DFT results

Er$_{2}$OS$_{2}$ (P2$_{1}$/c, monoclinic)
functional: HSE
remark: 4f levels left out
calculated minimum direct band gap: 3.73 eV

Ba$_{2}$AgScO$_{4}$ (P4/mmm, tetragonal)
functional: HSE
calculated minimum direct band gap: 3.31 eV
calculated E$_{gap}$ with SO coupling: 3.12 eV

bismuth disulfide (C2/m, monoclinic)
functional: rev-vdW-DF2
ρ: 6.30 g/cm3
energy relative to competing phases: 5 meV per atom

InGa2AlO6 (C2/c)
functional: r²SCAN
average volume per atom: 11 A^3/atom

Hf3ZrN (Cm)
functional: r²SCAN
bulk modulus B$_{0}$: 137 GPa

CdSb$_{2}$O$_{5}$ (Pbca, orthorhombic)
functional: r²SCAN
E$_{f}$: -1.5 eV atom⁻¹

ScCrTeO6 (P-31c), (10-13) surface
functional: r²SCAN
remark: may be polar
surface energy σ: 1.2 J m-2

ScTe (P63/mmc)
functional: r²SCAN
average volume per atom: 25 A^3/atom
observed: volume 24.71 Å³/atom (293 K, diffraction)